{"compound": "vanadium rhodium antimonide (V4Rh5Sb5)", "space_group": "I-4, No. 82", "method": "DFT-HSE06", "calculated band gap [eV]": 1.25}
{"compound": "Ce2OCl3", "space_group": "C2/m, No. 12", "method": "r²SCAN+U", "calculated band gap [eV]": 0.80}
{"compound": "NaZrVO5", "space_group": "C2/c", "method": "DFT-HSE06", "calculated band gap [eV]": 4.08}
{"compound": "C11H16BNO4", "space_group": "P21, No. 4", "method": "r²SCAN+rVV10", "calculated band gap [eV]": 4.41}
{"compound": "Na2Hf(PO4)2", "space_group": "P-3, No. 147", "method": "DFT-HSE06", "calculated band gap [eV]": 6.92}
{"compound": "Sr2Co(PO4)2", "space_group": "P21/c, No. 14", "method": "DFT-HSE06", "calculated band gap [eV]": 4.94}
{"compound": "Nb-Pd compound NbPd4", "space_group": "I4/m, No. 87", "method": "DFT-r2SCAN", "calculated band gap [eV]": 0.00}
{"compound": "C18H14CuN8", "space_group": "P-1, No. 2", "method": "DFT-HSE06", "calculated band gap [eV]": 3.99}
{"compound": "CrSb2", "space_group": "Pnnm", "experiment": "band gap 0.14 eV (orthorhombic marcasite, electrical resistivity)", "method": "DFT-HSE06", "calculated band gap [eV]": 0.00}
{"compound": "cesium magnesium uranium selenide (Cs2MgU2Se6)", "space_group": "C2/m, No. 12", "method": "DFT-HSE06", "calculated band gap [eV]": 2.06}
{"compound": "sodium indium chromium sulfide (NaInCr4S8)", "space_group": "F-43m, No. 216", "method": "DFT-r2SCAN", "calculated band gap [eV]": 1.09}
{"compound": "barium palladium oxide (BaPdO3)", "space_group": "C2/m, No. 12", "method": "DFT-HSE06", "calculated band gap [eV]": 2.36}
{"compound": "Gd2GeO5", "space_group": "Pnma", "method": "DFT-HSE06", "calculated band gap [eV]": 5.14}
{"compound": "CeFe3B2", "space_group": "Cmmm", "method": "DFT-r2SCAN", "calculated band gap [eV]": 0.00}
{"compound": "Cu2MnSiS4", "space_group": "Pmn21", "method": "DFT-HSE06", "calculated band gap [eV]": 2.88}
{"compound": "C6H20Cl4N4", "space_group": "C2/m", "method": "DFT-HSE06", "calculated band gap [eV]": 5.19}